DFT results

With PBEsol, we obtain for GaMnNi<sub>2</sub> (P4/mmm, tetragonal) (remark: not the ground state) a density of states within about 0.4 eV of the Fermi energy of 0.693 states/eV per atom and a largest atomic spin magnetic moment of 3.259 μB. Measurements on GaMnNi2 (L2_1, Fm-3m) find an ordered moment of 3.86 μB (for Mn).
With PBEsol, we obtain for In<sub>3</sub>O<sub>2</sub>Sr<sub>7</sub> (Cmmm, orthorhombic) (+1% [100] uniaxial strain) a density of states within about 0.4 eV of the Fermi energy of 0.486 states/eV per atom, an energy difference ΔE with respect to the unstrained lattice of 0.384 meV atom⁻¹ and a uniaxial stress σ (positive in tension) of 0.483 GPa.
With TASK, we obtain for Pb<sub>3</sub>Pt<sub>3</sub>STe<sub>5</sub> (Cm, monoclinic) a density of states within about 0.4 eV of the Fermi energy of 0.269 states/eV per atom.
Calculations on MoTi3NiSi7 (Pmm2) (on the lattice of MoCo3NiSi7) with r2SCAN yield a density of states within about 0.4 eV of the Fermi energy of 0.436 states/eV per atom.
With rSCAN, we obtain for C<sub>6</sub>TiW<sub>3</sub>Zr<sub>2</sub> (P4mm, tetragonal) a density of states within about 0.4 eV of the Fermi energy of 0.367 states/eV per atom.
Calculations on NbMoSe4 (P-3m1) with HSE06+D3(BJ) yield a density of states within about 0.4 eV of the Fermi energy of 0.307 states/eV per atom.
Calculations on S<sub>8</sub>Ti<sub>5</sub>Zr (Cmmm, orthorhombic) (-3% [001] uniaxial strain) with GFN1-xTB (tight binding) yield a density of states within about 0.4 eV of the Fermi energy of 2.894 states/eV per atom.
Calculations on TaTiCo10 (Pmmm) with r2SCAN (remark: doubtful) yield a density of states within about 0.4 eV of the Fermi energy of 0.731 states/eV per atom, a spin polarization near E<sub>F</sub> of -56.52 % and a largest atomic spin magnetic moment of 1.781 μB.
With MS0, we obtain for Co<sub>5</sub>NiSe<sub>8</sub> (F-43m, cubic) (at the lattice parameters of Co<sub>5</sub>NiS<sub>8</sub>) a density of states within about 0.4 eV of the Fermi energy of 0.437 states/eV per atom.
Calculations on BaFeO<sub>6</sub>Pt (P-31c, trigonal) (without spin polarization) with PBEsol yield a density of states within about 0.4 eV of the Fermi energy of 0.782 states/eV per atom and an energy relative to the ferromagnetically initialized state of 411.9 meV per Fe atom.
With TM, we obtain for WAl12 (Im-3) a density of states within about 0.4 eV of the Fermi energy of 0.342 states/eV per atom.
Calculations on MoCo2Al (Fm-3m) (spins up-down-up-down) with WC (remark: doubtful) yield a density of states within about 0.4 eV of the Fermi energy of 1.093 states/eV per atom.
Calculations on Au<sub>4</sub>LuO<sub>8</sub>Y (I-4, tetragonal) (at the lattice parameters of YLuCu<sub>4</sub>O<sub>8</sub>) with optPBE-vdW yield a density of states within about 0.4 eV of the Fermi energy of 0.513 states/eV per atom.
Calculations on NbPt<sub>4</sub>SSe<sub>9</sub> (P3m1, trigonal) with LDA yield a density of states within about 0.4 eV of the Fermi energy of 0.299 states/eV per atom.
Calculations on Al<sub>4</sub>As<sub>3</sub>In<sub>2</sub>N<sub>3</sub> (P3m1, trigonal) with WC yield a density of states within about 0.4 eV of the Fermi energy of 0.096 states/eV per atom.
Calculations on CMoW (Pca2<sub>1</sub>, orthorhombic) (+1.6% [001] uniaxial strain) with vdW-DF2 yield a density of states within about 0.4 eV of the Fermi energy of 0.544 states/eV per atom.
Calculations on InGaNAs (Pm) with r2SCAN yield a density of states within about 0.4 eV of the Fermi energy of 0.113 states/eV per atom.
With r2SCAN, we obtain for Ti3C2As (P63/mmc) (-1% biaxial strain in the (10-10) plane) a density of states within about 0.4 eV of the Fermi energy of 0.403 states/eV per atom, an energy difference ΔE with respect to the unstrained lattice of 2.097 meV atom⁻¹ and an average in-plane normal stress (+ tensile, − compressive) of -3.075 GPa.
Calculations on B<sub>3</sub>Cr<sub>5</sub> (I4/mcm, tetragonal) (strained +1.12% in shear between [001] and [100]) with LDA yield a density of states within about 0.4 eV of the Fermi energy of 0.826 states/eV per atom.
Calculations on Ga3B5N6Sb2 (Pm) (at 5 GPa) with BEEF-vdW yield a density of states within about 0.4 eV of the Fermi energy of 0.141 states/eV per atom.
Calculations on CuO<sub>4</sub>Sn<sub>3</sub> (P4mm, tetragonal) (-1% isotropic strain within the (001) plane) with r2SCAN+rVV10 yield a density of states within about 0.4 eV of the Fermi energy of 0.166 states/eV per atom, an energy difference ΔE with respect to the unstrained lattice of 2.617 meV atom⁻¹ and an average in-plane normal stress (+ tensile, − compressive) of -2.384 GPa.
With HSE06, we obtain for NiPt<sub>6</sub>Rh<sub>4</sub>Ru (P-1, triclinic) a density of states within about 0.4 eV of the Fermi energy of 0.676 states/eV per atom, a spin polarization near E<sub>F</sub> of -5.31 % and a largest atomic spin magnetic moment of 1.831 μB.
With r2SCAN, we obtain for Bi<sub>2</sub>Hf<sub>6</sub>Sn (P-62m, hexagonal) (P-62m ordered phase, 42% dissimilar pairs) a density of states within about 0.4 eV of the Fermi energy of 0.577 states/eV per atom.
Calculations on Sr2CuMnO3Se (P4/nmm) with PBEsol yield a density of states within about 0.4 eV of the Fermi energy of 0.194 states/eV per atom, a spin polarization near E<sub>F</sub> of 78.28 % and a largest atomic spin magnetic moment of 3.480 μB. Measurements on it find an ordered moment of 3.76 μB (for Mn, neutron powder diffraction).